{"formula": "Pd3Ni3GeSi2", "sg": "P-6, no. 174", "case": "+2.4% equibiaxial strain in (0001)", "xc": "GGA-PBE", "density of states N(E) averaged over approximately EF ± 0.2 eV [states/eV per atom]": 0.241}
{"formula": "Ta2AsP", "sg": "Imm2, no. 44", "case": "+1% [010] uniaxial strain", "xc": "DFT-LDA", "density of states N(E) averaged over approximately EF ± 0.2 eV [states/eV per atom]": 0.145}
{"formula": "RuAl2Co", "sg": "Fm-3m, no. 225", "case": "pressurized to 10 GPa", "xc": "AM05", "density of states N(E) averaged over approximately EF ± 0.2 eV [states/eV per atom]": 0.497, "average Fermi velocity [10⁵ m/s]": 4.794}
{"formula": "RuSi2", "sg": "Fm-3m", "case": "on the lattice of CoSi2", "xc": "AM05+SOC", "density of states N(E) averaged over approximately EF ± 0.2 eV [states/eV per atom]": 0.577, "average Fermi velocity [10⁵ m/s]": 6.543}
{"formula": "B33 ZrNi", "case": "-2.4% equibiaxial strain in (001)", "xc": "DFT-LDA", "density of states N(E) averaged over approximately EF ± 0.2 eV [states/eV per atom]": 0.710, "average Fermi velocity [10⁵ m/s]": 2.885}
{"formula": "cubic perovskite BaMoO3", "case": "pressurized to 6 GPa", "xc": "r²SCAN", "density of states N(E) averaged over approximately EF ± 0.2 eV [states/eV per atom]": 0.363}
{"formula": "hcp Ru", "sg": "P63/mmc", "case": "+2.25% biaxial strain in the (0001) plane, other dimensions held", "xc": "rSCAN", "density of states N(E) averaged over approximately EF ± 0.2 eV [states/eV per atom]": 0.801, "average Fermi velocity [10⁵ m/s]": 6.728}
{"formula": "TiMoCu", "sg": "F-43m", "xc": "r²SCAN", "density of states N(E) averaged over approximately EF ± 0.2 eV [states/eV per atom]": 0.382, "average Fermi velocity [10⁵ m/s]": 2.268, "spin polarization P close to the Fermi level [%]": -52.81, "highest spin magnetic moment among all atomic sites [μB]": 1.507}
{"formula": "GeReS2Se2", "sg": "P3m1, no. 156", "xc": "DFT-LDA", "density of states N(E) averaged over approximately EF ± 0.2 eV [states/eV per atom]": 0.695, "spin polarization P close to the Fermi level [%]": 48.29, "highest spin magnetic moment among all atomic sites [μB]": 0.569}
{"formula": "WNiAl2", "sg": "Fm-3m, no. 225", "xc": "GGA-PBE", "density of states N(E) averaged over approximately EF ± 0.2 eV [states/eV per atom]": 0.837, "average Fermi velocity [10⁵ m/s]": 3.628}
{"formula": "GeSi4C4Sn", "sg": "P3m1, no. 156", "case": "pressurized to 4 GPa", "xc": "r2SCAN+rVV10", "density of states N(E) averaged over approximately EF ± 0.2 eV [states/eV per atom]": 0.166}
{"formula": "Re2Se3Te", "sg": "P3m1, no. 156", "xc": "r2SCAN+rVV10", "density of states N(E) averaged over approximately EF ± 0.2 eV [states/eV per atom]": 0.621, "spin polarization P close to the Fermi level [%]": 34.11, "highest spin magnetic moment among all atomic sites [μB]": 0.892}
{"formula": "HfCoIrSi2", "sg": "Cmme, no. 67", "xc": "DFT-LDA", "density of states N(E) averaged over approximately EF ± 0.2 eV [states/eV per atom]": 0.475, "spin polarization P close to the Fermi level [%]": 2.19, "highest spin magnetic moment among all atomic sites [μB]": 0.196}
{"formula": "CoPt2Si6", "sg": "I4/mmm, no. 139", "case": "in the unit cell of CoNi2Si6", "xc": "GGA-PBE", "density of states N(E) averaged over approximately EF ± 0.2 eV [states/eV per atom]": 0.127}
{"formula": "PdNi2", "sg": "P-3m1, no. 164", "xc": "GGA-PBE", "density of states N(E) averaged over approximately EF ± 0.2 eV [states/eV per atom]": 1.621, "average Fermi velocity [10⁵ m/s]": 2.602, "spin polarization P close to the Fermi level [%]": -76.47, "highest spin magnetic moment among all atomic sites [μB]": 0.725}
{"formula": "NiMo2", "sg": "Fm-3m", "xc": "SCAN", "density of states N(E) averaged over approximately EF ± 0.2 eV [states/eV per atom]": 1.247}
{"formula": "MnCo2", "sg": "P-3m1, no. 164", "xc": "PW91", "density of states N(E) averaged over approximately EF ± 0.2 eV [states/eV per atom]": 1.543, "average Fermi velocity [10⁵ m/s]": 2.868}
{"formula": "rock-salt HfC", "sg": "Fm-3m", "experimental value": "shear modulus 179 GPa (rock salt), Young's modulus 424 GPa (rock salt), C11 500 GPa (B1 NaCl, 298 K), C12 114 GPa (B1 NaCl, 298 K), C44 180 GPa", "xc": "AM05", "density of states N(E) averaged over approximately EF ± 0.2 eV [states/eV per atom]": 0.144, "VRH shear modulus G [GPa]": 194.8, "E_Hill [GPa]": 466.1, "elastic stiffness c11 [GPa]": 558.9, "elastic stiffness c12 [GPa]": 104.6, "elastic stiffness c44 [GPa]": 175.7}
{"formula": "CoNiSi", "sg": "P3m1", "xc": "GGA-PBEsol", "density of states N(E) averaged over approximately EF ± 0.2 eV [states/eV per atom]": 0.721}
{"formula": "CoNi3Ge2Si2", "sg": "Pm", "xc": "r²SCAN", "density of states N(E) averaged over approximately EF ± 0.2 eV [states/eV per atom]": 0.276}
{"formula": "InAlCO", "sg": "P3m1, no. 156", "xc": "PBE+D3", "remark": "doubtful: the average over energy may be far from the value at the Fermi level itself, and can even change the other way", "density of states N(E) averaged over approximately EF ± 0.2 eV [states/eV per atom]": 0.136}
{"formula": "PtPd3SiGe3", "sg": "Pm, no. 6", "xc": "SCAN", "density of states N(E) averaged over approximately EF ± 0.2 eV [states/eV per atom]": 0.279}
{"formula": "SrCu2Ga", "sg": "R-3m, no. 166", "case": "-1% [0001] uniaxial strain", "xc": "GGA-PBEsol", "density of states N(E) averaged over approximately EF ± 0.2 eV [states/eV per atom]": 0.487, "average Fermi velocity [10⁵ m/s]": 6.120, "strain energy [meV atom⁻¹]": 0.634, "longitudinal stress in uniaxial tension (+) or compression (−) [GPa]": -0.904}
{"formula": "Cu2TeSe", "sg": "P-6m2", "case": "-1% biaxial strain in the (0001) plane", "xc": "GGA-PBE", "density of states N(E) averaged over approximately EF ± 0.2 eV [states/eV per atom]": 0.572, "strain energy [meV atom⁻¹]": 1.157, "mean in-plane normal stress in the tension-positive convention [GPa]": -0.913}
{"formula": "Hf2VCN2", "sg": "Immm, no. 71", "case": "-1.2% equibiaxial strain in (001)", "xc": "GGA-PBE", "remark": "doubtful", "density of states N(E) averaged over approximately EF ± 0.2 eV [states/eV per atom]": 0.441, "strain energy [meV atom⁻¹]": 5.863, "mean in-plane normal stress in the tension-positive convention [GPa]": -7.012}
{"formula": "B2 CuZr", "case": "+1.5% equibiaxial strain in (111)", "xc": "DFT-LDA", "density of states N(E) averaged over approximately EF ± 0.2 eV [states/eV per atom]": 1.333, "average Fermi velocity [10⁵ m/s]": 3.075, "strain energy [meV atom⁻¹]": 4.292}
{"formula": "WVN2", "sg": "P4/mmm, no. 123", "xc": "GGA-PBE", "remark": "doubtful", "density of states N(E) averaged over approximately EF ± 0.2 eV [states/eV per atom]": 0.761, "average Fermi velocity [10⁵ m/s]": 4.347}
{"formula": "NbS2", "case": "sheet", "xc": "revPBE", "density of states N(E) averaged over approximately EF ± 0.2 eV [states/eV per atom]": 0.907}
{"formula": "RuIr2Co2", "sg": "I4/mmm, no. 139", "xc": "GGA-PBE", "density of states N(E) averaged over approximately EF ± 0.2 eV [states/eV per atom]": 1.075, "spin polarization P close to the Fermi level [%]": -21.34, "highest spin magnetic moment among all atomic sites [μB]": 1.672}
{"formula": "Co3NiGeSi3", "sg": "Pm, no. 6", "case": "in the unit cell of Pt3NiGeSi3", "xc": "PW91", "density of states N(E) averaged over approximately EF ± 0.2 eV [states/eV per atom]": 0.646}
{"formula": "platinum dialuminide (PtAl2)", "sg": "Fm-3m, no. 225", "case": "in the unit cell of PtIn2", "xc": "WC", "density of states N(E) averaged over approximately EF ± 0.2 eV [states/eV per atom]": 0.471, "average Fermi velocity [10⁵ m/s]": 9.037}
{"formula": "Ag2CuSn", "sg": "Pmm2", "case": "-1% biaxial strain in the (001) plane", "xc": "GGA-PBE", "remark": "doubtful: the k-mesh, or the interpolation on it, may be too coarse", "density of states N(E) averaged over approximately EF ± 0.2 eV [states/eV per atom]": 0.290}